First-principles data

[SG4] HfTa5C6 (space group C2/m): near-Fermi-level density of states (DOS, window half-width ≈ 0.4 eV) = 0.280 states/eV per atom
[r2SCAN] Ca2MgS3 (space group Immm): formation enthalpy = -2.2 eV atom⁻¹
[MACE-MPA-0 (machine-learned potential)] Ta2V3Sn (space group P63/mmc): Hill-averaged shear modulus GH = 76.28 GPa, E_VRH = 200.9 GPa, elastic modulus C11 = 279.6 GPa, elastic modulus C12 = 132.2 GPa, elastic modulus C13 = 131.1 GPa, elastic modulus C33 = 297.2 GPa
[PBEsol] Ta4W3Mo4 (space group C2/m), (110) face, film thickness 13.3 Å: E_vac − EF = 4.6 eV
[rev-vdW-DF2] In3Ga3As4Sb2 (space group Pm), neutral In-on-Ga antisite defect (site 2 of 3), supercell size: 24 atoms, reference: pure elements (remark: doubtful: it includes the strain energy of another functional's geometry): formation energy E_f = 0.3 eV
[HSE06] Sc4TiO4Se4 (space group C2/m), (110) face, film thickness 10.1 Å: computed band gap = 1.4 eV
[mBEEF] AgBrCl (space group Cm), sheet, 2 layers (remark: doubtful): E_vac − EF = 6.7 eV
[PET-MAD-S 1.6 (machine-learned potential)] Ta3Au2 (space group I4/mmm): formation enthalpy = -0.2 eV atom⁻¹
[HSE06] ZrPt4Pd (space group Cmcm), (010) face, film thickness 17.8 Å (remark: doubtful: it includes the strain energy of another functional's geometry): surface energy per unit area = 2.3 J/m^2
[SCAN+rVV10] InGa2AlSb4 (space group I-42m), neutral In-on-Al antisite defect, supercell size: 32 atoms, reference: pure elements: formation energy E_f = 0.2 eV
[PBEsol+DMFT] MnPt7Si2 (space group I4/mmm) (remark: not the ground state): long-time d-shell moment in the paramagnet (maximum over sites) = 4.095 μ_B, largest instantaneous d-shell magnetic moment = 4.182 μ_B
[r2SCAN] Mg2Pd8Zn (space group Cmmm): unit cell dimension a = 5.614 Å, unit-cell edge length b = 5.619 Å, c = 10.82 Å
[BEEF-vdW] Y4PtGa12 (space group Im-3m), substitutional Sn on the Ga site (12-fold site), 1 of 24 replaced (remark: doubtful): near-Fermi-level density of states (DOS, window half-width ≈ 0.4 eV) = 0.305 states/eV per atom
[BEEF-vdW] Zr3Sn (space group Pmmn): volume per atom = 23 Å3/atom [lab value: Zr3Sn (Pm-3n): volume = 22.31 Å³/atom (diffraction)]
[r2SCAN] Ge7S2Te5 (space group Cm), substitutional Bi on the Te site (site 3 of 5), 1 of 15 replaced: unit cell dimension a = 7.984 Å, unit-cell edge length b = 4.045 Å, c = 23.30 Å, average nearest-neighbor distance at the 6-coordinate dopant site = 3.020 Å, per-atom volume change ΔV/V0 = 1.328 %
[vdW-DF3-opt2] Au3CuIn (space group P2_1/c), (110) face, film thickness 8.7 Å (remark: doubtful: it includes the strain energy of another functional's geometry): surface energy per unit area = 1.0 J/m^2
[HSE06] ZnTa2O6 (space group P42/mnm), Pb substituting for Ta, 1 in 8: computed maximum bandgap in the neighbourhood of the Fermi energy = 3.753 eV, computed E_gap (HOMO-LUMO) = 0.000 eV [lab value: undoped ZnTa2O6 (Pbcn): band gap = 4.36 eV]
[mBEEF] GeSi3C (space group R-3m): computed band gap = 0.0 eV
[MS0] Ta5Te2, substitutional Sb on the Ta site (next to 13 Ta and 1 Te) in a sheet, 1 of 20 replaced: near-Fermi-level density of states (DOS, window half-width ≈ 0.4 eV) = 0.626 states/eV per atom
[LDA] ScZr4N5 (space group I4/m), (110) face, film thickness 5.1 Å: computed band gap = 0.0 eV
[vdW-DF-C09] Mg5Ni3O8 (space group R-3m): highest spin magnetic moment among all atomic sites = 1.528 μ_B
[LDA] Sc2Ge3S3Te3 (space group R3m), substitutional Mg on the Sc site (3-fold site), 1 of 6 replaced: near-Fermi-level density of states (DOS, window half-width ≈ 0.4 eV) = 0.158 states/eV per atom
[LAK] W2Mo3Se10, substitutional Te on the Se site (site 2 of 5) in a sheet, 1 of 20 replaced (remark: doubtful): ionization potential = 5.3 eV
[PBEsol] Cs3K2AgSb2 (space group R-3m): volume per atom = 40 Å3/atom